Computed values

Q: What does r2SCAN with spin–orbit coupling give for TaCoGe (space group Pnma) (remark: The undoped crystal's own electrons and holes change the coefficient by 10 μV/K or more up to 10²¹ per cm³ at 300 K, up to 10²¹ at 600 K and up to 10²¹ at 900 K, and the second set's often at heavier doping and lower temperature too. Those values, of which some even have their sign reversed, hang on the overlap, and on giving electrons and holes the same relaxation time. HSE06 gives these bands no gap)?
A: The thermopower S (undoped, c direction, 300 K) is -3 uV/K, the thermopower S (undoped, c direction, 600 K) is -12 uV/K and the thermopower S (undoped, c direction, 900 K) is -12 uV/K.

Task: estimate the r²SCAN result for Ba(ClO3)2 (space group Fdd2).
Answer: average vibrational frequency of the barium atoms 93 cm^-1, average vibrational frequency of the chlorine atoms 483 cm^-1 and average vibrational frequency of the oxygen atoms 413 cm^-1

Q: What does HSE06 with spin–orbit coupling give for conduction electrons in WO3 (space group P212121)?
A: The Seebeck coefficient (1e+18 cm⁻³ doping, 300 K) is -557 uV/K, the Seebeck coefficient (1e+19 cm⁻³ doping, 300 K) is -362 uV/K, the Seebeck coefficient (1e+20 cm⁻³ doping, 300 K) is -183 uV/K and the Seebeck coefficient (1e+21 cm⁻³ doping, 300 K) is -40 uV/K.

Q: What does r²SCAN give for Lu2O3 (space group R-3c) (remark: without LO-TO splitting)?
A: The highest phonon wavenumber at q = 0 (without LO–TO splitting) is 615 cm^-1.
When Lu2O3 (Ia-3) is measured, the highest zone-centre phonon is 612 cm⁻¹ (Raman).